Computed values

optB88-vdW run on α-Zr finished: stiffness matrix element C33 = 165 GPa, stiffness matrix element C44 = 22.4 GPa, stiffness matrix element C66 = 38.6 GPa; vs experiment: C33 = 166 GPa (single crystal), C44 = 32.07 GPa (single crystal, 300 K), C66 = 43.2 GPa (α, single crystal, 73 K)
r2SCAN+D4 run on corundum-type Cr2O3 finished: average volume per atom = 9.5 A^3/atom; vs experiment: volume = 9.66 Å³/atom (diffraction)
DFT-LDA run on TeCl4 in C2/c finished: a = 16.281 Å, b-axis length = 10.154 Å, cell length c = 14.553 Å, β = 116.78 °
HSE06+D3 run on Ba3Se7Th in Imm2 finished: heat of formation = -1.92 eV atom⁻¹
G0W0@r2SCAN, plus r2SCAN's shift by spin-orbit coupling run on α-O6SrTa2, geometry optimized with r2SCAN finished: calculated E_g^dir = 5.27 eV; vs experiment: band gap = 4.4 eV (orthorhombic)
BLYP run on BaFeO10Si4 in P4/ncc finished: a = 7.627 Å, cell length c = 16.668 Å; vs experiment: a = 7.516, c = 16.077 Å (diffraction)
RPBE run on F4LiLu in I4_1/a finished: heat of formation = -3.57 eV atom⁻¹
RPBE run on CdCeCsSe3 in Cmcm finished: average volume per atom = 37.4 A^3/atom; vs experiment: volume = 32.91 Å³/atom (153 K, diffraction)
vdW-DF2 run on Ba2O4Ti in P2_1/c finished: a = 6.308 Å, b-axis length = 7.839 Å, cell length c = 12.146 Å, β = 117.57 °
B3LYP run on K3NaSn3Se8 in P4/nbm, on the r2SCAN+rVV10 structure finished: calculated band gap = 2.70 eV; vs experiment: K3NaSn3Se8 (tetragonal): band gap = 2.2 eV
revTPSS run on B1 HfN finished: stiffness matrix element C33 = 636 GPa, stiffness matrix element C44 = 116 GPa, stiffness matrix element C66 = 116 GPa; vs experiment: C44 = 150 GPa (rock salt)
rVV10 run on L12 Rh3Th finished: heat of formation = -0.69 eV atom⁻¹; vs experiment: formation enthalpy = -241 kJ/mol (high-temperature direct synthesis calorimetry)
rVV10 run on Rh finished: stiffness matrix element C33 = 384 GPa, stiffness matrix element C44 = 173 GPa, stiffness matrix element C66 = 173 GPa; vs experiment: C44 = 184.1 GPa (single crystal, 300 K)
B3LYP run on defect chalcopyrite ZnGa2Se4 in I-4 finished: calculated band gap = 2.51 eV; vs experiment: band gap = 2.47 eV (powder, 295 K, diffuse reflectance)
vdW-DF3-opt2 run on perovskite O3PrSc finished: a = 5.804 Å, b-axis length = 8.030 Å, cell length c = 5.604 Å; vs experiment: a = 5.78, b = 8.025, c = 5.608 Å (298 K, diffraction, on the paper's own axes)
r2SCANh run on eulytine-type Bi4Ge3O12 finished: static relative permittivity = 14.7; vs experiment: static permittivity = 16 (eulytine, single crystal)